Calculated properties

At the MVS level, LiMgGaO3 (space group Imm2) shows a theoretical E_g (direct) of 4.834 eV. At the DFT (PBEsol) level, In₂ScAlO₆ (space group No. 148) shows a long-wavelength refractive index n_∞ averaged over polarisation directions of 2.168 and a n_e − n_o of -0.183. According to DFT (PBEsol), ordered MgSe₀.₂₅Te₀.₇₅ (space group No. 121) ((001)-plane biaxial strain: +0.8%) (remark: without LO-TO splitting) has a highest optical phonon frequency at Γ of 287 1/cm. When unstrained GdTaO4 (C2/c) is measured, the saturation moment per atom is 1.147 μB (powder, saturating magnetisation at 2 K and 9 T). At the r2SCAN0 level, M'-type GdTaO₄ ((001)-plane biaxial strain: +1%) shows a net magnetic moment μ of 1.17 μB/atom. According to HSE03+SOC, Mo₂Ru₃Ir₂Rh (space group No. 38) has a theoretical bandgap of 0.00 eV. According to r2SCAN meta-GGA, KRbSrZn2Se4 (space group Cm) has a formation energy per atom of -1.39 eV/atom. According to GFN1-xTB (tight binding), ordered Ga₀.₈Al₀.₂P (space group No. 44) has a Hill-averaged shear modulus G_H of 39.07 GPa, a Young's modulus E in the Hill approximation of 98.58 GPa, a ν_VRH of 0.262, a hardness (Vickers, empirical estimate) of 5.900 GPa, a longitudinal wave velocity of the polycrystalline aggregate of 5.933 km/s and a polycrystalline shear wave velocity of 3.372 km/s. According to WC, Pt₂AgAu (space group No. 10) ((001)-plane biaxial strain: +2%) has a theoretical bandgap of 0.00 eV. At the DFT (PBEsol) level, ZrAl3-type Pd3In (space group I4/mmm) (-1% biaxial strain in the (100) plane) shows a total energy per atom referenced to zero strain of 2.030 meV atom⁻¹ and an average in-plane stress (tensile positive) of -2.107 GPa. According to r2SCAN meta-GGA, MgHgZn₂Te₄ (space group No. 156) ((0001)-plane biaxial strain: -2%) has a total energy per atom referenced to zero strain of 6.739 meV atom⁻¹ and an average in-plane stress (tensile positive) of -1.753 GPa. At the rVV10 level, NiAlF₆ (space group No. 12) (cell parameters taken from PtAlF₆) shows a lowest Γ-point phonon frequency excluding acoustic modes (imaginary reported as negative) of 133.6 1/cm. At the DFT (PBEsol) level, BiScF6 (space group R-3) shows a bulk elastic modulus of 8 GPa. According to PET-OMat-S (machine-learned potential), Hf₃MoC₂Si₂ (space group No. 156) has a bulk elastic modulus of 176 GPa. At the DFT (PBEsol) level, TiPdGe (space group No. 194) shows a bulk resistivity × MFP, c direction of 4.323 10⁻¹⁶ Ω m², a ν_VRH of 0.348, a longitudinal wave velocity of the polycrystalline aggregate of 5.326 km/s, a polycrystalline shear wave velocity of 2.571 km/s and a Θ_D (elastic) of 349.2 K. According to DFT (PBEsol), W₃Al₄ (space group No. 139) has a density of 10.31 g cm⁻³, a ⟨d_NN⟩ of 2.688 Å, a lattice parameter along the a axis of 3.217 Å, a c of 20.52 Å and an average distance from the Al site to its first coordination shell of 2.836 Å. According to r2SCAN+rVV10, Au₂HgSiS₃Te (space group No. 8) ((001)-plane biaxial strain: +2.25%, cell clamped out of plane) has a theoretical E_g (direct) of 0.425 eV. Experiment gives Be3N2 (Ia-3) a band gap of 3.8 eV (film, ellipsometry). At the RS-DDH level, hexagonal Be₃N₂ ((0001)-plane biaxial strain: +2.4%, cell clamped out of plane) shows a theoretical bandgap of 5.23 eV. At the DFT-LDA level, TiTa₂Ge₂Si₄ (space group No. 21) (remark: doubtful: it includes the strain energy of another functional's geometry) shows a formation energy per atom of -0.53 eV/atom. At the r2SCAN meta-GGA level, Co₃GeAl₂ (space group No. 123) shows an average DOS within approximately ±0.2 eV of the Fermi level of 0.340 states/eV per atom, a near-E_F spin polarization of 50.17 % and a max. atomic spin moment m_s of 0.729 μB. At the r2SCAN meta-GGA level, ordered InP₀.₂₅As₀.₇₅ (space group No. 121) shows a density of 5.342 g cm⁻³, a ⟨d_NN⟩ of 2.597 Å, a lattice parameter along the a axis of 6.058 Å, a c of 12.11 Å and an average nearest-neighbor distance at the 4-coordinate In site of 2.623 Å. At the SevenNet-0 (machine-learned potential) level, LaAg₂GeSi (space group No. 107) shows a lowest Γ-point phonon frequency excluding acoustic modes (imaginary reported as negative) of 68.24 1/cm. At the HSE06+D3(BJ) level, Pt3S4Se2 (space group C2/m) shows a mean atomic volume of 18.0 Å³ per atom. According to DFT (PBEsol), ZnIn₂ (space group No. 140) has an average DOS within approximately ±0.2 eV of the Fermi level of 0.372 states/eV per atom, a direction-averaged Drude plasma frequency of 8.754 eV, an in-plane Drude plasma frequency of 8.591 eV, a c-axis Drude plasma frequency of 9.069 eV, a direction-averaged resistivity scaling figure of merit (ρ_0λ) of 8.997 10⁻¹⁶ Ω m² and an in-plane ρ_0 × λ (⊥ c) of 9.441 10⁻¹⁶ Ω m². According to DFT (PBEsol), Ga₂AlAsSb₂ (space group No. 156) has an elastic stiffness coefficient c44 of 28.79 GPa, a ν_VRH of 0.263, a hardness (Vickers, empirical estimate) of 4.770 GPa, a longitudinal wave velocity of the polycrystalline aggregate of 4.426 km/s, a polycrystalline shear wave velocity of 2.511 km/s and a Θ_D (elastic) of 277.8 K.